cubic Cu3N, -1.5% uniaxial strain along [111] by MACE-MPA-0 (machine-learned potential) => volume 13.8 Å³ per atom [expt.: unstrained Cu3N (Pm-3m): volume = 13.87 Å³/atom (diffraction)]
Ga3P2As (No. 156), -3% biaxial strain in the (0001) plane by PBEsol => volume 20.0 Å³ per atom
double perovskite NbLa2LiO6, +0.5% biaxial strain in the (001) plane by PBEsol => volume 12.7 Å³ per atom
Ga2In2As2PSb (No. 35) by r²SCAN => volume 26.4 Å³ per atom
FePt5 (Cmmm) by PBEsol => volume 14.6 Å³ per atom
chalcopyrite GaCuSe2, +1.6% uniaxial strain along [100] by CHGNet 0.3.0+D3(BJ) (machine-learned potential) => volume 21.6 Å³ per atom [expt.: unstrained GaCuSe2 (I-42d): volume = 21.76 Å³/atom (293 K, diffraction)]
Ca2AuPd (Fm-3m) by r²SCAN => volume 22.5 Å³ per atom
TiNbW2N4 (Amm2) by PBEsol => volume 10.0 Å³ per atom
VCrW (Fmm2) by SevenNet-0 (machine-learned potential) => volume 13.6 Å³ per atom
Pd2CuAl (Fmmm) by AM05 => volume 13.4 Å³ per atom
Ni2RuGe4 (No. 166) by PBEsol => volume 14.8 Å³ per atom
MoTaZrSi6 (No. 3) by PBEsol => volume 14.5 Å³ per atom